Computed values

Within r²SCAN+rVV10, InAgOCl2 in Pmmn, orthorhombic is found to have a cell volume per atom of 20 Å³/atom.

Sn2Ni2La in P21/m, monoclinic was studied in r2SCAN, where its cell volume per atom equals 20 Å³/atom.

Within r²SCAN+rVV10, phosphorus (P) in Im-3m, cubic is found to have a cell volume per atom of 14 Å³/atom. Measurements on P (Cmce) find a volume of 19.03 Å³/atom (293 K, diffraction).

cadmium disulfate (CdS2O7) in P21/c, monoclinic was studied in r2SCAN, where its cell volume per atom equals 15 Å³/atom.

WNb3 in Pm-3n, cubic was studied in r2SCAN, where its cell volume per atom equals 18 Å³/atom.

Within r2SCAN, HfBa2O4 in I4/mmm, tetragonal is found to have a cell volume per atom of 17 Å³/atom.

Within r2SCAN, Bi3PbRb3 in Cm, monoclinic is found to have a cell volume per atom of 45 Å³/atom.

V2Al2K2O9 in P-3m1, trigonal was studied in r²SCAN+U, where its cell volume per atom equals 16 Å³/atom.

Na2MnSO4F2 in P-1, triclinic was studied in r2SCAN, where its cell volume per atom equals 13 Å³/atom.

Within r²SCAN+rVV10, CoGdC2 in Amm2, orthorhombic is found to have a cell volume per atom of 12 Å³/atom.

Within PBE, Mo3Ni6Cu in Pmmm is found to have a cell volume per atom of 12 Å³/atom.

Within r²SCAN+rVV10, HeAlF3 in Pm-3m, cubic is found to have a cell volume per atom of 9 Å³/atom.